Simulation summary

According to r²SCAN+rVV10 shifted to the HSE06 gap, Rb3Ce2YTe6 (space group C2/m) has a calculated onset above band gap of 1.39 eV, an onset of direct absorption at 10 per μm of 4.04 eV, a direct absorption at 589 nm of 0.00 per μm and an efficiency of an ideal solar cell 0.5 μm thick by direct absorption of 3.0 %.
According to r2SCAN, Ir2Bi5O12 (space group C2/m) has a largest spin moment within a sphere of 0.25 μB.
According to r2SCAN, BaSb2O6 (space group Fddd) has a volume of 15.5 Å³ per atom. As measured, BaSb2O6 (P-31m) has a volume of 15.59 Å³/atom (294 K, diffraction).
At the r2SCAN level, Pm2Pb2O7 (space group Fd-3m) (remark: 4f levels left out) shows a calculated band gap of 1.46 eV.